| Formula | Symmetry | System | Theory | Computed band gap [eV] | experiment |
|---|---|---|---|---|---|
| ordered Ge2.5Si0.5N4 | #6 | at 20 GPa | DFT-r2SCAN | 3.30 | - |
| Al4 S1 Se1 Te2 | #156 | on the lattice of Ga4Te2SeS | HSE06@PBE | 1.28 | - |
| O5 Ta2 | #59 | - | DFT-PBEsol | 2.12 | O5 Ta2 (Amm2): band gap = 4.0 eV (powder, diffuse reflectance) |
| orthorhombic MgGeN2 | #33 | +1% uniaxial strain along [010] | HSE06@PBE | 4.04 | MgGeN2 (Pna21): band gap = 4.28 eV (film, optical transmittance) |
| ordered W0.75Mo0.25 | #10 | -1.5% uniaxial strain along [100] | DFT-PBEsol | 0.00 | - |
| Fe2 Pd1 Pt1 | #25 | - | DFT (LDA) | 0.00 | - |
| Ge2 Sb2 Te5 | #2 | - | HSE03 | 0.00 | Ge2 Sb2 Te5 (amorphous): optical gap = 0.7 eV (Tauc gap, r = 2, approximate, Tauc plot) |
| Mg1 W1 | #65 | - | DFT-r2SCAN | 0.00 | - |